Computed values

compound & space group & case & method & remark & work function [eV] & measured \\
\hline
HfNiSi & - & (110) thin film, ~10 Å thick, indexed on the ordered crystal's axes, outermost Hf replaced by V & GGA-PBE & - & 4.6 & - \\
B20 FeSi(001) surface & - & 6.6 Å thin film & GGA-PBE & doubtful & 4.6 & - \\
CV$_{2}$(10$\bar{1}$0) surface & P$\bar{3}$m1, no. 164 & 9.9 Å thin film & GGA-PBEsol & - & 3.3 & - \\
RuIrGaAl(110) surface & P4mm, no. 99 & 4.2 Å thin film & MS2 & - & 4.8 & - \\
Pt$_{2}$Pd$_{3}$(010) surface & Immm, no. 71 & 7.9 Å thin film & GGA-PBEsol & - & 5.3 & - \\
FeCoNi$_{2}$B$_{2}$(110) surface & Fmm2, no. 42 & 3.6 Å thin film & GGA-PBE & - & 4.5 & - \\
AlBN$_{2}$ & - & (010) thin film, ~10 Å thick, indexed on the ordered crystal's axes, outermost Al replaced by In & PBE+D4 & - & 4.1 & - \\
Ta$_{2}$Nb$_{2}$C$_{3}$(11$\bar{2}$0) surface & R3m, no. 160 & 4.7 Å thin film & GGA-PBE & - & 3.9 & - \\
Mg$_{3}$Sn & - & (0001) thin film, thickness ≈ 13 Å, Zn substituted for the outermost Mg & PW91 & - & 4.2 & - \\
Ni$_{2}$Ge(100) surface & Pnma, no. 62 & 10.3 Å thin film & GGA-PBE & - & 4.6 & - \\
Zr$_{2}$N$_{2}$O & - & (001) thin film, ~8 Å thick, indexed on the ordered crystal's axes, outermost O replaced by S & AM05 & - & 4.5 & - \\
BiSbSeTe$_{2}$ & - & Zn$_\text{Sb}$ center in a sheet, 25% Zn doping & HSE06 & doubtful & 5.6 & - \\
khatyrkite (Al$_{2}$Cu) & - & (101) surface plane, 3.7 Å thin film & optB88-vdW & - & 4.5 & - \\
ZrTiGe2 & Amm2 & (010) surface, 5.8 Å film & GGA-PBEsol & - & 3.9 & - \\
NiAl(10$\bar{1}$0) surface & R$\bar{3}$m, no. 166 & 4.7 Å thin film & r²SCAN & - & 4.4 & NiAl (Pm-3m): work function 4.8 eV (single crystal, (110) face) \\
AlB2-type YB2 & P6/mmm & (11-20) surface, 6.5 Å film & GGA-PBEsol & - & 2.8 & - \\
ZnIn$_{2}$(101) surface & I4/mcm, no. 140 & 10.8 Å thin film & LDA & - & 4.2 & - \\
ordered Si$_{1.5}$Ge$_{0.5}$C(100) surface & Imm2, no. 44 & 4.7 Å thin film & GGA-PBEsol & - & 5.2 & - \\
Fe2S3 & R-3c & (0001) surface, 9.1 Å film & LDA & doubtful & 5.1 & - \\
NiCu$_{2}$ & - & (010) thin film, ~11 Å thick & r²SCAN & - & 4.8 & - \\
ordered Zr$_{0.5}$Ti$_{0.5}$Si$_{2}$(110) surface & F222, no. 22 & 8.6 Å thin film & LDA & - & 4.2 & - \\
B1 GdN(110) surface & - & 10.4 Å thin film & GGA-PBEsol & - & 2.4 & - \\
TiMo$_{2}$Si$_{6}$(001) surface & C222, no. 21 & 6.5 Å thin film & GGA-PBEsol & - & 4.3 & - \\
MnSiSb$_{2}$(11$\bar{2}$0) surface & P3m1, no. 156 & 8.1 Å thin film & GGA-PBEsol & - & 4.6 & - \\
Li$_{4}$MgHg$_{2}$Ge(11$\bar{2}$0) surface & R3m, no. 160 & 6.8 Å thin film & r²SCAN+SOC & - & 3.8 & - \\
TiVSi4 & Amm2 & (010) surface, 5.2 Å film & GGA-PBE & - & 4.6 & - \\
MgLiBi & F-43m & (110) surface, 11.4 Å film & PBE+D3(BJ) & - & 3.3 & - \\
Ta$_{3}$GeSi$_{5}$(001) surface & C2, no. 5 & 19.9 Å thin film & GGA-PBE & - & 4.3 & - \\
YGe3 & Cmcm & (001) surface, 7.8 Å film & GGA-PBEsol & - & 4.2 & - \\
ordered Sc$_{0.5}$In$_{0.5}$N(10$\bar{1}$0) surface & R$\bar{3}$m, no. 166 & 4.7 Å thin film & GGA-PBEsol & - & 3.7 & - \\
GeAsSe & - & Al$_\text{Ge}$ center (site 2 of 2) in a sheet, site fraction 1/8 & GGA-PBE & - & 5.5 & - \\
CoNiCuAl$_{3}$(010) surface & Amm2, no. 38 & 4.1 Å thin film & r²SCAN & - & 4.8 & - \\